Calculated properties

Ag2MgGeTe4 in I-42m, temperature: 300 by Boltzmann equation in r2SCAN → lattice thermal conductivity (κxx + κyy + κzz)/3 at 300 K (r2SCAN, BTE) 1.11 W m-1 K-1, κ_lat along the lowest-conductivity axis (T = 300 K, BTE, r²SCAN) 0.88 W m-1 K-1, max-to-min anisotropy ratio of the phonon thermal conductivity at 300 K from r²SCAN BTE calculations 1.40, average frequency-normalised phonon linewidth at 300 K (Boltzmann transport, r2SCAN) 4.29 %, fractional contribution of intermode tunnelling to κph at T = 300 K from the phonon Boltzmann equation in r2SCAN 8.68 %
GaBa₂CsTe₄ in Pnma, temperature: 300 by Boltzmann equation in r2SCAN+rVV10 → lattice thermal conductivity (κxx + κyy + κzz)/3 at 300 K (r2SCAN, BTE) 0.29 W m-1 K-1, κ_lat along the lowest-conductivity axis (T = 300 K, BTE, r²SCAN) 0.27 W m-1 K-1, max-to-min anisotropy ratio of the phonon thermal conductivity at 300 K from r²SCAN BTE calculations 1.22, mean phonon Γ/ω (r2SCAN+vdW, 300 K) 6.5 %, wave-like tunneling fraction of the lattice thermal conductivity at 300 K from r2SCAN with van der Waals corrections 55 %
Al₃Si₉O₃N₁₃ in P6₃/m, temperature: 300, grain: 20 by Boltzmann equation in r2SCAN → lattice thermal conductivity (κxx + κyy + κzz)/3 at 300 K (r2SCAN, BTE) 67.33 W m-1 K-1, κ_lat along the lowest-conductivity axis (T = 300 K, BTE, r²SCAN) 32.06 W m-1 K-1, max-to-min anisotropy ratio of the phonon thermal conductivity at 300 K from r²SCAN BTE calculations 4.30, average frequency-normalised phonon linewidth at 300 K (Boltzmann transport, r2SCAN) 0.27 %, fractional contribution of intermode tunnelling to κph at T = 300 K from the phonon Boltzmann equation in r2SCAN 3.02 %, average lattice thermal conductivity at 300 K for a grain size of 20 nm (r2SCAN) 15.5 W m-1 K-1
Sn₄In₁₇Mg₄Y₅N₃₀ in P3, temperature: 300, grain: 50 by Boltzmann equation in r2SCAN → lattice thermal conductivity (κxx + κyy + κzz)/3 at 300 K (r2SCAN, BTE) 14.57 W m-1 K-1, κ_lat along the lowest-conductivity axis (T = 300 K, BTE, r²SCAN) 11.28 W m-1 K-1, max-to-min anisotropy ratio of the phonon thermal conductivity at 300 K from r²SCAN BTE calculations 1.44, average frequency-normalised phonon linewidth at 300 K (Boltzmann transport, r2SCAN) 0.50 %, fractional contribution of intermode tunnelling to κph at T = 300 K from the phonon Boltzmann equation in r2SCAN 2.00 %, average lattice thermal conductivity at 300 K for a grain size of 50 nm (r2SCAN) 4.6 W m-1 K-1
Cs2HgZn2SiTe6 in C2/c, temperature: 300 by Boltzmann equation in r2SCAN+rVV10 → lattice thermal conductivity (κxx + κyy + κzz)/3 at 300 K (r2SCAN, BTE) 0.38 W m-1 K-1, κ_lat along the lowest-conductivity axis (T = 300 K, BTE, r²SCAN) 0.24 W m-1 K-1, max-to-min anisotropy ratio of the phonon thermal conductivity at 300 K from r²SCAN BTE calculations 1.95, mean phonon Γ/ω (r2SCAN+vdW, 300 K) 3.5 %, wave-like tunneling fraction of the lattice thermal conductivity at 300 K from r2SCAN with van der Waals corrections 34 %
LiAlO2 in Pnma, temperature: 300, grain: 20 by Boltzmann equation in r2SCAN+rVV10 → lattice thermal conductivity (κxx + κyy + κzz)/3 at 300 K (r2SCAN, BTE) 18.06 W m-1 K-1, κ_lat along the lowest-conductivity axis (T = 300 K, BTE, r²SCAN) 14.28 W m-1 K-1, max-to-min anisotropy ratio of the phonon thermal conductivity at 300 K from r²SCAN BTE calculations 1.71, average frequency-normalised phonon linewidth at 300 K (Boltzmann transport, r2SCAN) 1.11 %, fractional contribution of intermode tunnelling to κph at T = 300 K from the phonon Boltzmann equation in r2SCAN 4.21 %, direction-averaged lattice thermal conductivity κL for 20 nm grains at 300 K from dispersion-corrected r2SCAN 9.2 W m-1 K-1 [lab value: LiAlO2 (P41212): thermal conductivity = 13.5 W/(m K) (300 K, experimental value quoted from Ortiz et al.)]
Be2GeO4 in R-3, temperature: 300 by Boltzmann equation in r2SCAN → lattice thermal conductivity (κxx + κyy + κzz)/3 at 300 K (r2SCAN, BTE) 31.48 W m-1 K-1, r2SCAN phonon thermal conductivity κph in the direction of poorest heat conduction at 300 K 26.7 W m-1 K-1, max-to-min anisotropy ratio of the phonon thermal conductivity at 300 K from r²SCAN BTE calculations 1.54, average frequency-normalised phonon linewidth at 300 K (Boltzmann transport, r2SCAN) 0.41 %, fractional contribution of intermode tunnelling to κph at T = 300 K from the phonon Boltzmann equation in r2SCAN 1.72 %
InZn₂RbO₄ in R3̄m, temperature: 300 by Boltzmann equation in r2SCAN → lattice thermal conductivity (κxx + κyy + κzz)/3 at 300 K (r2SCAN, BTE) 11.67 W m-1 K-1, r2SCAN phonon thermal conductivity κph in the direction of poorest heat conduction at 300 K 8.35 W m-1 K-1, lattice thermal conductivity anisotropy κ_max/κ_min at 300 K (r2SCAN) 1.6, mean fractional phonon linewidth ⟨Γ/ω⟩ at T = 300 K from r²SCAN 1.9 %, fractional contribution of intermode tunnelling to κph at T = 300 K from the phonon Boltzmann equation in r2SCAN 1.94 %